Calculations on TaVNb2C2N2 (space group Pm) (1 + 1 superlattice) with PBEsol yield a mean bond length at the Ta site for 6-fold coordination of 2.197 Å and a mean bond length at the V site for 6-fold coordination of 2.153 Å.
Calculations on BaAl₄ (space group I4/mmm, tetragonal) with WC yield a density of states within about 0.4 eV of the Fermi energy of 0.288 states/eV per atom.
With r2SCAN+D3(BJ), we obtain for Zn₄TeSSe₂ (space group P3m1, trigonal) ((3,3) superlattice) (remark: doubtful: it includes the strain energy of another functional's geometry) an E_f of -0.8 eV/atom.
With r2SCAN+D3(BJ), we obtain for HfZrCl₈ (space group P2, monoclinic) ((1,1) superlattice) a mean bond length at the Zr site for 6-fold coordination of 2.498 Å and a mean bond length at the Hf site for 6-fold coordination of 2.468 Å.
With LDA, we obtain for AlGaB4N6 (space group Pm) (1 + 1 superlattice) (remark: doubtful: it includes the strain energy of another functional's geometry) an E_f of -1.0 eV/atom.
With LDA, we obtain for Zr₂N (space group P4₂/mnm, tetragonal) (remark: doubtful: it includes the strain energy of another functional's geometry) an E_f of -1.5 eV/atom.
With r²SCAN, we obtain for a 2D form of InScSTe₂ (remark: doubtful) a CBM depth below vacuum of 4.7 eV.
With PBEsol, we obtain for MgZnSnSiO6 (space group R3) (1 + 1 superlattice) a conduction-band effective mass of 0.30 m_e.
Calculations on a 2D form of WS₂ (two stacked monolayers, same orientation, sulfur over hollow sites) with r2SCAN+rVV10 yield a bilayer binding energy of 0.342 J/m^2.
Calculations on NbWMo6 (space group Pmmm) (2 + 2 superlattice) with PBE+SOC yield a density of states within about 0.4 eV of the Fermi energy of 0.548 states/eV per atom.
Calculations on a 2D form of MoTe₂ (two stacked monolayers, same orientation, tellurium over hollow sites) with r²SCAN (remark: doubtful) yield a CBM depth below vacuum of 3.8 eV.
With rev-vdW-DF2, we obtain for Sn2Ge2SSe2Te (space group Pm) (2 + 2 superlattice) a density of 5.508 g/cm³, an average nearest-neighbor distance of 2.664 Å, a cell parameter a of 4.645 Å, a b lattice parameter of 4.040 Å, a lattice parameter c of 11.25 Å and a β (conventional cell) of 90.54 degrees.
Calculations on TmFe₂Ge₂ (space group I4/mmm, tetragonal) with PBEsol yield a calculated Eg of 0.0 eV. Measurements on TmFe2Ge2 (I4/mmm) find a band gap of 0 eV (metallic, no gap).
Calculations on Mg₂TeSe (space group P4/mmm, tetragonal) ((3,3) superlattice) with PBE yield a density of 4.435 g/cm³, an average nearest-neighbor distance of 2.761 Å, a cell parameter a of 4.085 Å, a lattice parameter c of 17.18 Å, a mean bond length at the Se site for 6-fold coordination of 2.827 Å and a mean bond length at the Te site for 6-fold coordination of 2.934 Å.
Calculations on NaBiTeSe (space group P3m1, trigonal) ((2,2) superlattice) with HSE06 yield a calculated Eg of 1.3 eV.
Calculations on SiGe (space group P6̄m2, hexagonal) with MACE-MPA-0 (machine-learned potential) yield a cell volume per atom of 22 Å3/atom.
Calculations on GeZrO₄ (space group Pc, monoclinic) with SevenNet-l3i5 (machine-learned potential) yield a shear modulus (VRH average) of 81.34 GPa, a VRH Young's modulus of 213.0 GPa, a frequency of the highest optical mode at Γ in the computed cell of 744.9 cm-1, a Poisson's ratio from the Hill-averaged bulk and shear moduli of 0.309, a longitudinal sound velocity vl (polycrystalline) of 7.168 km s⁻¹ and a transverse acoustic velocity vT in polycrystalline form of 3.768 km s⁻¹.
With PBE, we obtain for FeCoPdNi (space group R3m) a net magnetization of 1.4 μ_B/atom. Experiment gives Fe0.25Co0.25Ni0.25Pd0.25 (alloy, Fm-3m) a saturation moment per atom of 1.458 μB (50 K, isothermal magnetization curve).
With MACE-MPA-0 (machine-learned potential), we obtain for SrBaHfSnO6 (space group P4mm) (1 + 1 superlattice) a ΘD (elastic) of 481.1 K.
Calculations on a 2D form of MnBi₂Te₄ (bilayer, parallel stacking, Te above subsurface Te) with PBE+rVV10L+U yield a net magnetization of 0.7 μ_B/atom.
With PBE, we obtain for HfCoNi (space group P4̄m2, tetragonal) ((2,2) superlattice) an E_f of -0.4 eV/atom.
Calculations on a 2D form of BiSbSTe₂ (bilayer, parallel stacking, Te over Sb) with PBE+D3(BJ) (remark: doubtful) yield a CBM depth below vacuum of 4.3 eV.
With PET-OMat-S (machine-learned potential), we obtain for MgZnSe₂ (space group Pmc2₁, orthorhombic) ((1,1) superlattice) an E_f of -1.0 eV/atom.
With HSE06, we obtain for a sheet of BN (remark: doubtful: the step to a band edge, which was taken from another method's bands, may not hold here) a calculated minimum direct band gap of 6.099 eV.
Calculations on a 2D form of TiSe₂ (bilayer, 180° twist, Se on top of Ti) with optB88-vdW (remark: doubtful) yield a work function Φ of 5.7 eV.
Calculations on MgAgAs-type TiPtGe with PBE yield a conduction-band effective mass of 0.56 m_e.
Calculations on HfTiMo₂CN₃ (space group P3m1, trigonal) ((2,2) superlattice) with PBEsol (remark: doubtful) yield a density of states within about 0.4 eV of the Fermi energy of 0.612 states/eV per atom.
With MACE-MPA-0+D3(BJ) (machine-learned potential), we obtain for 2H-GaAs a cell volume per atom of 23 Å3/atom. When GaAs (F-43m) is measured, the volume is 22.59 Å³/atom (diffraction).
Calculations on Ge2SnSiO8 (space group P1) (2 + 2 superlattice) with PBEsol yield a mean bond length at the Sn site for 4-fold coordination of 1.949 Å.
Calculations on WCo₂Al (space group P4/mmm, tetragonal) with PBE yield an E_f of -0.1 eV/atom.
Calculations on hcp Ti with PBE yield a density of states within about 0.4 eV of the Fermi energy of 1.253 states/eV per atom.
Calculations on ZrNbN₂ (space group P4/mmm, tetragonal) with PBE yield a cell parameter a of 3.184 Å, a lattice parameter c of 4.515 Å, a density of 7.696 g/cm³, an average nearest-neighbor distance of 2.251 Å and a mean bond length at the N site for 6-fold coordination of 2.253 Å.